First-principles data

## GdO(OH) (P2_1)
r2SCAN+rVV10 results
theoretical band-gap energy: 4.34 eV

## Mn2Sn (P6_3/mmc)
r2SCAN results
atomic volume: 17.7 Å3/atom
experiment: volume 15.23 Å³/atom (diffraction)

## EuMo2Si2B4 (Immm)
PBE results
G: 96 GPa
Young's modulus of elasticity: 245 GPa

## FePtSi (Pnma)
r2SCAN results
atomic volume: 13.7 Å3/atom

## Ba2SbCl (Fm-3m)
HSE06 results
theoretical band-gap energy: 1.76 eV

## Rb2LiCuCl6 (Fm-3m)
r2SCAN+rVV10 results
D_calc: 3.23 g/cc
cohesion energy: 3.15 eV atom⁻¹

## SrRu2Ge2 (I4/mmm)
PBE results
atomic volume: 19.6 Å3/atom

## MgH2SO4F2 (P2_1/c)
HSE06+D3 results
atomic volume: 11.6 Å3/atom

## NaMn4O8 (P4_1)
r2SCAN+U results
D_calc: 4.38 g/cc
energy above the lowest-energy combination of other phases: 11 meV/atom

## TlCrOF2 (P4/mmm)
r2SCAN results
net magnetization: 0.00 Bohr magnetons per atom

## LiMnRe3O12 (R3)
r2SCAN+U results
theoretical smallest direct gap: 3.21 eV

## LaYBi (I4/mmm)
r2SCAN results
E_f: -0.85 eV atom⁻¹